dhcp La (P63/mmc) | BLYP | lattice parameter a 3.859 Å | unit-cell edge length c 12.392 Å [experiment: a = 3.76, c = 12.143 Å (α (hcp'))]
Ruddlesden-Popper Sr2TiO4 (I4/mmm) | BLYP | maximum phonon frequency at Γ with the non-analytical term correction 665 cm^-1
half-Heusler YNiSb | optB86b-vdW | volume 21.0 Å³ per atom [experiment: volume = 20.96 Å³/atom (diffraction)]
AlB2-type CrB2 (P6/mmm) | GGA-PBEsol | volume 7.5 Å³ per atom [experiment: volume = 7.82 Å³/atom (diffraction)]
tetragonal TiAu2 (No. 139) | BLYP | volume 18.3 Å³ per atom [experiment: volume = 16.74 Å³/atom (diffraction)]
BaFe12O19 (P63/mmc) | PBEsol, harmonic, on the crystal relaxed again in that (remark: relaxed again to a volume 8% smaller than its ground state's; without LO-TO splitting) | ω_max(Γ) 621 cm^-1 [experiment: BaFe12O19 (M-type hexaferrite (magnetoplumbite), P63/mmc): highest zone-centre phonon = 720 cm⁻¹ (film, Raman scattering)]
LaOs2 (P63/mmc) | rVV10 | total magnetic moment per atom 0.00 Bohr magnetons per atom
orthorhombic CsYHgSe3 (No. 63) | SCAN | computed energy gap 1.75 eV [experiment: band gap = 2.54 eV (single crystal, (001) face, single-crystal optical absorption)]